First-principles data

According to PBEsol, tetragonal Ti2VC2N [I4mm] has a volume of 9.3 Å³/atom.

According to LDA, rhombohedral In6AlP4As3 [R3m] (+1% uniaxial strain along [0001]) has a volume of 25.7 Å³/atom.

At the revPBE level, SrGaSi2 [P4/mmm] (at 0.5 GPa) shows a volume of 21.5 Å³/atom.

At the MEAM (force field) level, rock-salt titanium mononitride (-3% biaxial strain in the (001) plane) shows a volume of 9.1 Å³/atom. As measured, unstrained TiN (Fm-3m) has a volume of 9.49 Å³/atom (diffraction).

At the PBEsol level, monoclinic ordered PdSi0.25Ge0.75 [P2_1/m] shows a volume of 15.5 Å³/atom.

At the MACE-MPA-0+D3(BJ) (machine-learned potential) level, HfTi3O8 [Immm] shows a volume of 11.0 Å³/atom.

At the LDA+SOC level, cubic TaRuSb [F-43m] shows a volume of 18.8 Å³/atom.

According to PBE, hexagonal Zr10Al3Sb3 [P-62m] (-1.2% biaxial strain in the (0001) plane) has a volume of 21.4 Å³/atom.

At the LAK level, cubic Sr2TiPbO6 [Fm-3m] shows a volume of 13.8 Å³/atom.

At the LDA level, monoclinic Cd2VAsO7 [C2/m] (C2/m order with 100% unlike pairs) shows a volume of 13.4 Å³/atom.

At the WC level, cubic Mg2PdIn [F-43m] shows a volume of 18.3 Å³/atom.

At the MACE-MPA-0 (machine-learned potential) level, α-BFO (+2% biaxial strain in the (0001) plane) shows a volume of 13.5 Å³/atom. Measurements on unstrained BiFeO3 (R3c) find a volume of 12.36 Å³/atom (296 K, diffraction).

At the r2SCAN level, 4H-carborundum shows a volume of 10.3 Å³/atom. As measured, SiC (27-layer polytype, R3m) has a volume of 10.34 Å³/atom (diffraction).

At the Stillinger-Weber (force field) level, trigonal CdHgZn2S4 [P3m1] (+1.2% biaxial strain in the (0001) plane) shows a volume of 22.5 Å³/atom.

At the MACE-MPA-0 (machine-learned potential) level, post-perovskite gallia shows a volume of 9.6 Å³/atom. Experimentally, Ga2O3 (C2/m) has a volume of 10.44 Å³/atom (273 K, diffraction).

At the rVV10 level, trigonal W2Mo2S5Se3 [P3m1] (+3.6% biaxial strain in the (0001) plane) shows a volume of 20.6 Å³/atom.

At the vdW-DF level, Ti2W2RuCu3 [I4mm] shows a volume of 15.1 Å³/atom.

According to r2SCAN, tetragonal HfTiSnSiO8 [I-4m2] (at 4 GPa) has a volume of 11.2 Å³/atom.

At the PET-OMAD-S (machine-learned potential) level, trigonal ordered Ge0.25Si0.75 [P3m1] shows a volume of 20.6 Å³/atom.

According to PBEsol, cubic PdCuNiSn [F-43m] has a volume of 14.2 Å³/atom.

At the EAM (force field) level, tetragonal Ti2CoCu [P4/mmm] (-1% biaxial strain in the (100) plane) shows a volume of 14.4 Å³/atom.

According to WC, orthorhombic OsTeSe [Pmn2_1] has a volume of 20.5 Å³/atom.

According to LDA, B2 RuAl [Pm-3m] (-1.5% uniaxial strain along [001]) has a volume of 12.9 Å³/atom. In the lab, unstrained RuAl (Pm-3m) shows a volume of 13.39 Å³/atom (diffraction).

According to r2SCAN, tetragonal W2Hf3C5 [I-4m2] has a volume of 14.5 Å³/atom.